Computed values

Formula	Symmetry	Case	Theory	Calculated band gap Eg [eV]	measured
Ca3WO6	C2/m	-	N12-SX	4.8	Ca3WO6 (P21/c): band gap 3.6 eV (powder, diffuse reflectance)
tetragonal RhNiCu6	P4/mmm	-	HISS	0.0	-
tetragonal Ba4MgIn	P4/mmm	-	LDA	0.0	-
CsBeBrCl2	Cc	+2.4% uniaxial strain along [100]	r2SCANh	6.4	-